{"formula": "NaCoNi2O6", "sg": "C2/m", "case": "neutral O vacancy (VO) (site 2 of 2), 30-atom cell", "xc": "r2SCAN+rVV10", "theoretical largest energy gap near the Fermi level [eV]": 0.727, "theoretical electronic gap between occupied and empty levels [eV]": 0.727}
{"formula": "WMo3S2Se6", "sg": "Pm", "xc": "r2SCAN+rVV10", "theoretical largest energy gap near the Fermi level [eV]": 0.995, "theoretical electronic gap between occupied and empty levels [eV]": 0.995}
{"formula": "In4PAs2Sb", "sg": "I-4", "case": "C incorporated on the As sublattice (CAs) (site 2 of 2), 1 in 8", "xc": "HSE", "theoretical largest energy gap near the Fermi level [eV]": 0.344, "theoretical electronic gap between occupied and empty levels [eV]": 0.000}
{"formula": "MgSc6SnN8", "sg": "P-42m", "xc": "MS1", "theoretical largest energy gap near the Fermi level [eV]": 2.184, "theoretical electronic gap between occupied and empty levels [eV]": 2.184}
{"formula": "LaGaSe2", "sg": "Pm", "case": "neutral antisite Ga on the La sublattice (GaLa), 24-atom cell", "xc": "PBEsol+D3(BJ)", "theoretical largest energy gap near the Fermi level [eV]": 0.384, "theoretical electronic gap between occupied and empty levels [eV]": 0.000}
{"formula": "Na2NiPbO4", "sg": "P2/m", "case": "neutral Na vacancy (VNa) (site 1 of 2), 32-atom cell", "xc": "HISS", "theoretical largest energy gap near the Fermi level [eV]": 1.607, "theoretical electronic gap between occupied and empty levels [eV]": 0.000, "total spin magnetic moment of the cell [μ_B]": 7, "largest local spin magnetic moment μ_spin [μ_B]": 1.773}
{"formula": "CaMn2SnO6", "sg": "R3", "case": "Co incorporated on the Mn sublattice (CoMn) (site 2 of 2), 1 in 8", "xc": "HSE", "theoretical largest energy gap near the Fermi level [eV]": 2.067, "theoretical electronic gap between occupied and empty levels [eV]": 2.067, "total spin magnetic moment of the cell [μ_B]": 30, "largest local spin magnetic moment μ_spin [μ_B]": 4.317}
{"formula": "portlandite (CaH2O2)", "case": "neutral H vacancy (VH), 70-atom cell", "xc": "HSE", "remark": "doubtful", "theoretical largest energy gap near the Fermi level [eV]": 3.134}
{"formula": "H6PNO4", "sg": "I-42d", "case": "Ge substituting for P, 1 in 4", "xc": "rSCAN", "remark": "doubtful: the cell's symmetry or starting geometry may have kept it from a lower structure", "theoretical largest energy gap near the Fermi level [eV]": 5.305, "theoretical electronic gap between occupied and empty levels [eV]": 0.000, "experiment": "undoped H6PNO4 (I-42d): optical gap 6.8 eV (approximate one-photon absorption edge)"}
{"formula": "delafossite CuGaO2", "sg": "R-3m", "case": "Au incorporated on the Ga sublattice (AuGa), 14.3% Au", "xc": "r²SCAN", "theoretical largest energy gap near the Fermi level [eV]": 0.603, "theoretical electronic gap between occupied and empty levels [eV]": 0.603, "experiment": "undoped CuGaO2 (R-3m): band gap 2.55 eV (powder, optical absorption)"}
{"formula": "CdInGaO4", "sg": "Cm", "case": "neutral O vacancy (VO) (next to 1 Cd, 1 Ga and 2 In), 28-atom cell", "xc": "GGA-PBEsol", "theoretical largest energy gap near the Fermi level [eV]": 0.560, "theoretical electronic gap between occupied and empty levels [eV]": 0.560}
{"formula": "LaSb5O12", "sg": "R-3m", "case": "Pb incorporated on the Sb sublattice (PbSb) (6-fold site), 1 in 10", "xc": "HISS", "theoretical largest energy gap near the Fermi level [eV]": 3.919, "theoretical electronic gap between occupied and empty levels [eV]": 0.000, "total spin magnetic moment of the cell [μ_B]": 1, "largest local spin magnetic moment μ_spin [μ_B]": 0.099}
{"formula": "RaMn2O3", "sg": "C2/m", "xc": "HSE", "theoretical largest energy gap near the Fermi level [eV]": 2.548, "theoretical electronic gap between occupied and empty levels [eV]": 2.548, "largest local spin magnetic moment μ_spin [μ_B]": 4.245}
{"formula": "Sc2S3", "sg": "Fddd", "case": "Se incorporated on the S sublattice (SeS) (site 2 of 2), 1 in 24", "xc": "r2SCAN+D3(BJ)", "theoretical largest energy gap near the Fermi level [eV]": 1.271, "theoretical electronic gap between occupied and empty levels [eV]": 1.271, "experiment": "undoped Sc2S3 (Fddd): band gap 2.8 eV"}
{"formula": "La2ZnPtO6", "sg": "R-3", "xc": "SCAN0", "theoretical largest energy gap near the Fermi level [eV]": 4.580, "theoretical electronic gap between occupied and empty levels [eV]": 4.580}
{"formula": "AgTaCl6", "sg": "R-3", "case": "Ni incorporated on the Ag sublattice (NiAg), 1 in 4", "xc": "N12", "theoretical largest energy gap near the Fermi level [eV]": 1.097, "theoretical electronic gap between occupied and empty levels [eV]": 0.000}
{"formula": "RbK3Au2P2", "sg": "Pm", "xc": "rev-vdW-DF2", "theoretical largest energy gap near the Fermi level [eV]": 0.845, "theoretical electronic gap between occupied and empty levels [eV]": 0.845}
{"formula": "RhBiS", "sg": "P2_13", "case": "Sb incorporated on the Bi sublattice (SbBi), 1 in 8", "xc": "GW (G0W0 from r2SCAN)", "theoretical largest energy gap near the Fermi level [eV]": 1.036, "theoretical electronic gap between occupied and empty levels [eV]": 1.036}
{"formula": "HfSn2GeO8", "sg": "Immm", "case": "neutral antisite Ge on the Sn sublattice (GeSn), 24-atom cell", "xc": "HSE", "theoretical largest energy gap near the Fermi level [eV]": 3.023, "theoretical electronic gap between occupied and empty levels [eV]": 3.023}
{"formula": "CuSeO4", "sg": "C2/c", "case": "Te substituting for Se, 1 in 6", "xc": "r²SCAN", "theoretical largest energy gap near the Fermi level [eV]": 1.556, "theoretical electronic gap between occupied and empty levels [eV]": 1.556}
{"formula": "ScMnF5", "sg": "C2/c", "case": "neutral F vacancy (VF) (site 1 of 3), 28-atom cell", "xc": "DD-RSH-CAM", "remark": "doubtful", "theoretical largest energy gap near the Fermi level [eV]": 4.342}
{"formula": "Sr2ScSbO6", "sg": "C2/m", "case": "Bi incorporated on the Sb sublattice (BiSb), 1 in 4", "xc": "r2SCAN+D3(BJ)", "theoretical largest energy gap near the Fermi level [eV]": 3.033, "theoretical electronic gap between occupied and empty levels [eV]": 3.033}
{"formula": "stibnite Sb2S3", "sg": "Pnma", "case": "vanadium incorporated on the Sb sublattice (3-fold site), 1 in 16", "xc": "rVV10", "theoretical largest energy gap near the Fermi level [eV]": 0.309, "theoretical electronic gap between occupied and empty levels [eV]": 0.309, "experiment": "undoped Sb2S3 (orthorhombic stibnite, Pnma): band gap 1.7 eV (single crystal, optical absorption)"}
{"formula": "tetragonal CaWO4", "case": "Mg incorporated on the Ca sublattice (MgCa), 25% Mg", "xc": "optB88-vdW", "theoretical largest energy gap near the Fermi level [eV]": 4.020, "theoretical electronic gap between occupied and empty levels [eV]": 4.020}